| compound | symmetry | system | lab value | functional | remark | result |
|---|---|---|---|---|---|---|
| AgSbS | C2/m | at 6 GPa | - | DFT (PBEsol) | - | lowest optical phonon at the zone centre (negative if imaginary) 52.25 cm⁻¹ |
| Al1 Ga2 P1 Sb2 | P3m1, #156 | - | - | HSE06 hybrid DFT | - | shear modulus (Hill average) 37.61 GPa; Young's modulus (Hill average) 93.66 GPa; elastic constant C11 113.9 GPa; elastic constant C12 34.28 GPa; elastic constant C13 30.86 GPa; elastic constant C33 132.2 GPa |
| alpha-Sr2VO4 | I4/mmm, #139 | ε_biax = +2.4% in the (100) plane | - | r2SCAN meta-GGA | - | lowest optical phonon at the zone centre (negative if imaginary) 117.5 cm⁻¹ |
| MgLaPd2Ge2 | P-3m1 | - | - | DFT (PBEsol) | - | density of states within about 0.2 eV of the Fermi level 0.553 states/eV per atom; shear modulus (Hill average) 43.60 GPa; Young's modulus (Hill average) 114.5 GPa; elastic constant C11 188.9 GPa; elastic constant C12 84.13 GPa; elastic constant C13 62.24 GPa |
| RbCu2VS4 | Ama2 | +6.75% shear strain between [100] and [010] | - | r2SCAN meta-GGA | - | lowest optical phonon at the zone centre (negative if imaginary) 49.77 cm⁻¹ |
| Y2AgAuTe | P-6m2 | at 6 GPa | - | r2SCAN meta-GGA | - | lowest optical phonon at the zone centre (negative if imaginary) 44.99 cm⁻¹ |
| Pd2 Pt1 Zn1 | Pmmm, #47 | - | - | HISS | doubtful: it relaxed to a cell whose proportions differ from the given one's by over 8% | theoretical band gap 0.0 eV |
| P1 Ru2 Si1 Y1 | I4mm, #107 | - | - | HISS | - | density of states within about 0.2 eV of the Fermi level 0.244 states/eV per atom; shear modulus (Hill average) 124.2 GPa; Young's modulus (Hill average) 305.4 GPa; elastic constant C11 372.2 GPa; elastic constant C12 128.0 GPa; elastic constant C13 102.9 GPa |
| GaAlPSb | Pmm2 | - | - | DFT (PBEsol) | - | bulk modulus 66 GPa |
| B1 Na1 O4 Zr1 | I-4, #82 | - | - | MACE-MPA-0 (machine-learned potential) | without LO-TO splitting | top optical phonon 842 cm-1 |
| Si6 Ti1 W1 Zr1 | P2, #3 | - | - | HSE06 hybrid DFT | - | theoretical band gap 0.0 eV |
| zincblende boron nitride | - | uniaxial strain ∥ [111]: +2.4% | unstrained BN (F-43m): volume = 5.91 Å³/atom (diffraction) | non-SCC DFTB (tight binding) | - | volume 6 Å³/atom |
| Ag2 Au1 Rb1 S2 | C2/m, #12 | - | - | optB88-vdW | doubtful: it relaxed to a cell whose proportions differ from the given one's by over 8% | theoretical smallest direct gap 2.150 eV |
| ordered Hg0.2Mg0.8S | I-4m2, #119 | - | - | DFT (PBEsol) | - | elastic Debye temperature 270.7 K |
| In4BAs3Sb2 | Cm | - | - | PET-OMat-S (machine-learned potential) | without LO-TO splitting | top optical phonon 541 cm-1 |
| ordered Si0.5Ge0.5 | P3m1, #156 | ε_biax = +4.5% in the (0001) plane | Si0.5Ge0.5 (alloy, amorphous): optical gap = 1.45 eV (film, hydrogenated a-Si,Ge:H, about 50 at.% Ge, glow discharge, Tauc plot) | M05-2X | - | theoretical band gap 1.9 eV |
| Cu1 Hf4 N2 Zn1 | P-6m2, #187 | - | - | HISS+SOC | - | volume 15 Å³/atom |
| KAuO2 | Cmcm | - | - | HSE06 hybrid DFT | - | theoretical smallest direct gap 3.729 eV |
| Ba1 Ni1 P2 V1 | I-4m2, #119 | ε_biax = +0.8% in the (110) plane | - | DFT (PBEsol) | - | strain normal to the (110) plane -0.444 % |
| B2 N1 P1 | Pmc21, #26 | - | - | TASK | - | mean electron mass 0.25 m_e |
| orthorhombic SrCuO2 | - | ε_biax = -1% in the (010) plane | - | DFT (PBEsol) | - | volume 14 Å³/atom |
| Ir2 Ni1 Pt1 | I-4m2, #119 | cell parameters taken from Ir2CoNi | - | DFT (PBEsol) | - | theoretical band gap 0.0 eV |
| CoNiGeSi3 | R3m | +0.8% uniaxial strain along [0001] | - | vdW-DF2 | - | density of states within about 0.2 eV of the Fermi level 0.289 states/eV per atom; energy relative to the unstrained cell 0.310 meV/atom; uniaxial stress, positive in tension 0.762 GPa |
| kesterite copper zinc germanium sulfide | I-4, #82 | (110) plane strained biaxially by +3%, remaining dimensions unchanged | - | DFT (PBEsol) | - | lowest optical phonon at the zone centre (negative if imaginary) 80.04 cm⁻¹ |